DFT results

At the GGA-PBEsol level, Zn4MgSSe4 (11-20) (R3m) (8.0 Å thick film) shows an ionization potential (IP) of 5.85 eV. At the HSEsol level, ordered Sn0.25Si0.75 (11-20) (P3m1) (8.0 Å slab, dangling bonds saturated with H) shows an ionization potential (IP) of 5.15 eV. At the GW (G0W0@PBE) level, Na4SiGeO6 (Cm) shows a calculated electronic band gap of 6.13 eV. According to PW91, Vac_As (q = 0) in Ge3As4 (P-43m) (28-atom simulation cell, Ge-rich chemical potentials) (remark: doubtful: it includes the strain energy of another functional's geometry) has a defect formation enthalpy ΔH_f of 1.44 eV. At the optB88-vdW level, NbTaCN (11-20) (R3m) (9.4 Å thick film) shows an electronic DOS in a window of about ±0.2 eV centered on the Fermi energy of 0.450 states/eV per atom. According to r²SCAN, YGe3 (C2/c) has a lattice parameter a of 4.010 Å, a lattice constant b of 21.09 Å and a c-axis lattice parameter of 3.911 Å. According to r²SCAN, NiAuAg6In4 intermetallic (Cm) has a ΔH_f of -0.04 eV atom⁻¹. According to HSEsol, N_O (site 5 of 5) in TiHfZr2Ba4O12 (I4mm) (doped with 4.17% nitrogen) (remark: doubtful) has a calculated largest gap near E_F of 1.858 eV. At the HSE level, a (100)-oriented surface of indium gallium aluminum antimonide InGaAlSb3 (Imm2) (11.1 Å thick film) shows a conduction band minimum below the vacuum level of 3.86 eV. At the GGA-PBE level, Mg3Zn2O5 (C2/m) (remark: doubtful) shows a m_h* (harmonic average over directions) of 0.996 m_0. According to LAK, Li12Cl9I2Br (C2/m) has an electron effective mass m* of 0.47 m_0. According to LDA, a sheet of ordered In0.5Ga0.5S (remark: doubtful) has a conduction band minimum below the vacuum level of 4.30 eV. At the GGA-PBE level, a (010)-oriented surface of Cu2Al5 intermetallic (P-1) (5.7 Å thick film) shows an electronic DOS in a window of about ±0.2 eV centered on the Fermi energy of 0.416 states/eV per atom. According to GGA-PBE, a neutral H interstitial in H2InCrO4 (Pm) (32-atom cell) has a displacement d_max of the most displaced host atom of 0.214 Å. At the PBEsol+D3(BJ) level, H_i (q = 0) in indium gallium aluminum oxide In2GaAlO6 (P-6m2) (30-atom simulation cell) shows a calculated largest gap near E_F of 1.572 eV and a calculated energy separation between the highest filled and lowest empty states of 0.000 eV. At the optB88-vdW level, the (100) surface of WMoSi4 (C2/m) (3.9 Å film) shows an electronic DOS in a window of about ±0.2 eV centered on the Fermi energy of 1.138 states/eV per atom. According to LDA, the cadmium zinc tin oxide CdZnSnO4 (Imma) has a calculated electronic band gap of 0.18 eV. According to PET-OMat-S (machine-learned potential), Cu_Ni (site 2 of 2) in iron cobalt nickel boride Fe2CoNi3B6 (Amm2) (substituted fraction x = 1/6) has a substitution energy of 1.22 eV. According to SevenNet-l3i5 (machine-learned potential), Hf4CN (Cmmm) has a ΔH_f of -0.94 eV atom⁻¹. According to AM05, monoclinic hafnium oxide (010) (P21/c) (10.4 Å thick film) has an ionization potential (IP) of 3.44 eV. At the HSE level, a (110)-oriented surface of rubidium sodium titanium fluoride RbNaTiF6 (F-43m) (12.0 Å thick film) shows a calculated electronic band gap of 6.45 eV. According to GGA-PBEsol, the chromium titanium zirconium nitride CrTiZrN3 (Imm2) has an electronic DOS in a window of about ±0.2 eV centered on the Fermi energy of 0.350 states/eV per atom, a degree of spin polarisation around E_F of -15.91 % and a maximum local spin moment of 2.322 Bohr magnetons. According to GGA-PBE, YScAlN3 (Imm2) has a volume of 11.7 Å³/atom. According to PBE+D3(BJ), a neutral S vacancy (site 2 of 4) in W3MoS8 (Imm2) (24-atom cell) has an average outward breathing displacement of the defect's nearest neighbours of -0.043 Å and a displacement d_max of the most displaced host atom of 0.052 Å. According to GGA-PBE, a sheet of Ge3Sb6Se2STe9 (remark: doubtful) has a conduction band minimum below the vacuum level of 4.66 eV. According to GGA-PBEsol, Al_i (q = 0) in ordered Sc0.5Al0.5N (P3m1) (36-atom simulation cell) has a displacement d_max of the most displaced host atom of 1.526 Å. According to GGA-PBEsol, a (110) film of Zr2PdZn intermetallic (thickness of about 10 Å, with substitution of the outermost Pd by Pt) has an electronic DOS in a window of about ±0.2 eV centered on the Fermi energy of 1.200 states/eV per atom. At the GGA-PBEsol level, a (100)-oriented surface of strontium hafnium tin oxide Sr2HfSnO6 (I4/m) (5.8 Å thick film) (remark: doubtful: it includes the strain energy of another functional's geometry) shows a surface formation energy of 1.17 J m-2. At the GGA-PBEsol level, Al_In (q = 0) (site 2 of 2) in indium aluminum gallium sulfide In2AlGaS6 (R3) (30-atom simulation cell) shows an average outward breathing displacement of the defect's nearest neighbours of -0.131 Å and a displacement d_max of the most displaced host atom of 0.164 Å. According to GGA-PBE, ordered Mg0.5Zn0.5O (110) (P4/mmm) (6.4 Å thick film) has a calculated minimum direct band gap of 2.466 eV. As measured, Mg0.5Zn0.5O (alloy, P63mc) has a band gap of 4.5 eV (film). At the GGA-PBE level, KNaPb7 intermetallic (P3m1) shows an electronic DOS in a window of about ±0.4 eV centered on the Fermi energy of 0.526 states/eV per atom and a max. Γ phonon freq. (computed cell) of 95.79 1/cm. At the GGA-PBE level, a neutral Sb vacancy (site 6 of 6) in InGa4Al3Sb6As2 (Pm) (32-atom cell, from the pure elements) (remark: doubtful: it includes the strain energy of another functional's geometry) shows a defect formation enthalpy ΔH_f of 2.34 eV.